According to PBEsol+DMFT, Hf3NiO in No. 63 (in the Hf3NiN lattice) has a largest lasting moment of a d shell in the paramagnet of 0.046 μB, a largest instantaneous moment of a d shell of 1.066 μB and a mass enhancement of the quasiparticles of 1.052.
At the r2SCAN meta-GGA level, Zr3Nb2Pt in No. 65 shows a volume of 19.5 Å³/atom.
According to GGA-PBEsol, KIrTe2 in No. 164 has a shear modulus (Hill average) of 28.40 GPa, a Young's modulus (Hill average) of 71.54 GPa, an elastic constant C11 of 114.0 GPa, an elastic constant C12 of 37.85 GPa and an elastic constant C13 of 27.50 GPa.
According to PET-MAD-S 1.6 (machine-learned potential), LaAlS3 in R-3c (+3% uniaxial strain along [1-100]) has a volume of 20.8 Å³/atom.
At the rev-vdW-DF2 level, KHCl2 in No. 11 shows a lowest optical phonon at the zone centre (negative if imaginary) of 43.61 cm⁻¹.
According to HSE06 hybrid DFT, Cs2PdF6 in Fm-3m has a volume of 21.1 Å³/atom. Experiment gives it a volume of 20.25 Å³/atom (diffraction).
At the GW (G₀W₀@r2SCAN) level, chalcopyrite-type zinc silicon phosphide (-2.4% biaxial strain in (110), no Poisson relaxation) shows a calculated smallest direct gap of 1.807 eV. Experiment gives unstrained ZnSiP2 (I-42d) a smallest direct gap of 3.03 eV (80 K, thermoreflection).
According to HSE06 hybrid DFT, La2MnPd3P4 in No. 115 (remark: not the ground state; doubtful) has a lowest optical phonon at the zone centre (negative if imaginary) of 56.59 cm⁻¹.
According to DFT-LDA, BaPtIrSi2 in No. 119 has a density of states within about 0.2 eV of the Fermi level of 0.426 states/eV per atom.
At the PET-OMAD-S (machine-learned potential) level, LiAgCrO4 in No. 82 shows a volume of 14.3 Å³/atom.
At the AM05 level, MgLa2MoO6 in R-3 shows a density of states within about 0.2 eV of the Fermi level of 0.454 states/eV per atom, a spin polarisation near the Fermi level of 99.96 % and a largest spin moment on one atom of 1.395 μB.
According to SevenNet-l3i5 (machine-learned potential), V6OsCo in Pm-3 (remark: without LO-TO splitting) has a highest zone-center phonon frequency of 248 cm-1.
According to PET-OMAD-S (machine-learned potential), Sc5SiTe4 in No. 87 has an elastic constant C44 of 23.59 GPa, a Poisson's ratio (Hill average) of 0.259, a longitudinal speed of sound in a polycrystal of 4.737 km/s, a transverse speed of sound in a polycrystal of 2.700 km/s and an elastic Debye temperature of 312.1 K.
According to HSE06 hybrid DFT, Cs2In3I2Br3 in No. 12 has a calculated smallest direct gap of 2.873 eV and a hole mass (harmonic mean over directions) of 0.903 m_e.
At the MACE-MPA-0 (machine-learned potential) level, In4GaSb5 in No. 166 shows a lowest optical phonon at the zone centre (negative if imaginary) of 35.60 cm⁻¹.
At the r2SCAN meta-GGA level, W3Co2Al3 in No. 189 shows a density of 10.93 g/cm³, a mean distance to the nearest neighbour of 2.594 Å, a lattice constant a of 6.957 Å, a lattice constant c of 2.720 Å and a mean distance from the W site to its 12 nearest neighbours of 2.692 Å.